Simulation summary

Within PET-OMAD-S (machine-learned potential), cubic Laves phase PbAu$_2$ (under biaxial strain of +1.6% in the (001) plane) is found to have a ΔE vs. the undeformed cell of 0.938 meV/atom and an average of the two in-plane principal stresses (tension taken as positive) of 0.474 GPa.
LaFeO3 in R-3c (started as R-3c) was studied in DFT (PBE), where its DOS within ~0.2 eV of E$_F$ equals 0.473 states/eV per atom, its spin polarization near the Fermi level equals -60.66 % and its largest single-site spin moment (m$_{max}$) equals 2.953 μ_B. In experiments on LaFeO3 (Pnma), the ordered moment is 3.77 μB (powder, for Fe, time-of-flight neutron diffraction).